Simulation summary

Sr4CaCl10 (Immm), Ca_i⁰, 30-atom cell by PBEsol (remark: doubtful: the moment doesn't fit the electron count, so bands are partly filled on this k-mesh) → total spin moment per cell 1.652 μB, max. atomic spin moment m_s 0.276 μB
Ga3P2As (I-4m2), (100) surface, 7.7 Å film by LDA → valence band maximum below the vacuum level 5.32 eV
GaAlAsP (Cm), (010) surface, 5.9 Å film by r2SCAN → mean nearest-neighbor separation 2.363 Å, slab thickness between the outermost nuclei 4.481 Å, smallest interatomic separation 2.314 Å
GaVC2 (P3m1), (11-20) surface, 8.4 Å film by PBEsol → DOS within ~0.2 eV of E_F 0.370 states/eV per atom
Zr2BC (R-3m), (10-10) surface, 4.8 Å film by WC → DOS within ~0.2 eV of E_F 0.675 states/eV per atom
4H-SiC (P6_3mc), C_i⁰, 32-atom cell by HSE06 → theoretical width of the largest electronic gap close to E_F 1.486 eV, theoretical E_gap (HOMO-LUMO) 0.000 eV, total spin moment per cell 0.000 μB, max. atomic spin moment m_s 0.000 μB [expt.: undoped SiC (4H, P63mc): band gap 3.25 eV (indirect)]
Ga8PN5As2 (Imm2) by PBE (remark: doubtful: it includes the strain energy of another functional's geometry) → E_mix (ref. Ga4P3As and Ga4N3As, both Amm2) 50.92 meV/atom
MgY2GeSb (Pmc2_1) by r2SCAN+rVV10 (remark: doubtful: it includes the strain energy of another functional's geometry) → E_mix (ref. MgY2Ge2 and MgY2Sb2, both P4/mbm) 70.03 meV/atom
LiMg4B3N6 (Im-3m) by r2SCAN → volume per atom 10.4 Å3/atom
GeSi7 (P-42m), Sb_Ge, under -2.25% of biaxial strain in the (001) plane, 1 in 4 by GFN1-xTB (tight binding) → theoretical E_gap (HOMO-LUMO) 0.000 eV
CoNiGeSi (P21), (100) surface, 4.5 Å film by PW91 (remark: doubtful: it includes the strain energy of another functional's geometry) → E_surf 0.82 J m-2
In4Te3 (R-3m), (10-11) surface, 3.7 Å film by LDA (remark: doubtful: it includes the strain energy of another functional's geometry) → E_surf 0.54 J m-2
B2 FeRh, (110) surface, 8.5 Å film by PBEsol → total magnetic moment per atom 2.11 μB/atom
orthorhombic LaBO3, (010) surface, 7.6 Å film by PBEsol → mean nearest-neighbor separation 1.568 Å, slab thickness between the outermost nuclei 7.234 Å, smallest interatomic separation 1.342 Å
Ta3N5 (Cmcm), (001) surface, 5.1 Å film by PBEsol → theoretical band gap 0.73 eV
B27 TiSi, V_Si⁰, 32-atom cell, Si-rich by PBE → formation enthalpy 2.75 eV
IrPtSi2 (P2_1/m), (001) surface, 6.0 Å film by PBEsol → work function φ 4.54 eV
PbCdTeSO6 (Pm) by PBEsol (remark: doubtful: the cell and its end members may not have kept one structure) → E_mix (ref. PbCdS2O6 and PbCdTe2O6, both Pm) 2.781 meV/atom
HfAl (P4/mmm), Nb substituting for Hf, 12.5% Nb by PBE → DOS within ~0.4 eV of E_F 0.673 states/eV per atom
Ga4Se3S (P3m1), V_Se⁰ (site 3 of 3), 32-atom cell, from the pure elements by LDA (remark: doubtful: it includes the strain energy of another functional's geometry) → formation enthalpy 3.00 eV
GaAl4P5 (R3m), (11-20) surface, 3.9 Å film by PBEsol → theoretical direct band gap 2.227 eV
InGaZnO4 (R3m), (11-20) surface, 8.2 Å film by r2SCAN → valence band maximum below the vacuum level 6.22 eV
Sb2SSeTe (R3m) by PBE+D3 → volume per atom 28.1 Å3/atom
MoSeTe (R3m) by HSE06@PBE → theoretical direct band gap 1.797 eV
ScAlO3 (R3c), (11-20) surface, 10.1 Å film by r2SCAN → mean nearest-neighbor separation 1.896 Å, slab thickness between the outermost nuclei 9.235 Å, smallest interatomic separation 1.802 Å
BiSb3Se4Te2, V_Sb⁰ (site 3 of 3) in a sheet, 20-atom cell by LDA (remark: doubtful) → work function φ 5.82 eV
BiSbSTe2, P_Te (next to 2 Bi and 1 Sb) in a sheet, 25% P by LAK (remark: doubtful) → work function φ 5.03 eV
GaAlNP (P3m1), (11-20) surface, 3.5 Å film by PBE → conduction band minimum below the vacuum level 3.21 eV
K2Sb4S7 (C2/c) by r2SCAN → unit-cell parameter a 10.20 Å, length of lattice vector b 8.060 Å, lattice parameter c 17.76 Å, conventional-cell β 94.69 ° [expt.: a = 10.13, b = 7.95, c = 17.63 Å (crystal structure determination, on the paper's own axes)]
WSiGe (Pmmn), (010) surface, 16.1 Å film by PBEsol (remark: doubtful: it includes the strain energy of another functional's geometry) → E_surf 2.25 J m-2
NiAuCu2In2 (P3m1), (11-20) surface, 4.4 Å film by r2SCAN → work function φ 4.39 eV
Cd4HgTe5 (I-4), (100) surface, 10.3 Å film by PBE0@PBE → conduction band minimum below the vacuum level 3.61 eV